Calculated properties

r2SCAN+rVV10 gives Rb$_{3}$P$_{2}$Br$_{9}$ (P$\bar{3}$m1) a volume of 30.9 Å³ per atom.

PBE predicts that KH4F5 (I41/a) has a volume of 13.8 Å³ per atom.

r2SCAN predicts that Sr$_{2}$NiTeO$_{6}$ (P2$_{1}$/c) has a volume of 12.4 Å³ per atom. In the lab, Sr2NiTeO6 (C2/m) shows a volume of 12.33 Å³/atom (diffraction).

r2SCAN+rVV10 predicts that NaGaSe$_{2}$ (I$\bar{4}$2d) has a volume of 25.8 Å³ per atom.

r2SCAN+rVV10 gives LaScOSe$_{2}$ (P2$_{1}$/m) a volume of 22.5 Å³ per atom.

r2SCAN gives TiMn$_{6}$Ge$_{6}$ (P$\bar{6}$2m) a volume of 17.1 Å³ per atom.

r2SCAN gives CsNi3In5 (P6/mmm) a volume of 26.3 Å³ per atom.

r2SCAN+rVV10 gives Cu(OH)F (P21) a volume of 8.9 Å³ per atom. As measured, Cu(OH)F (P21/c) has a volume of 9.87 Å³/atom (diffraction).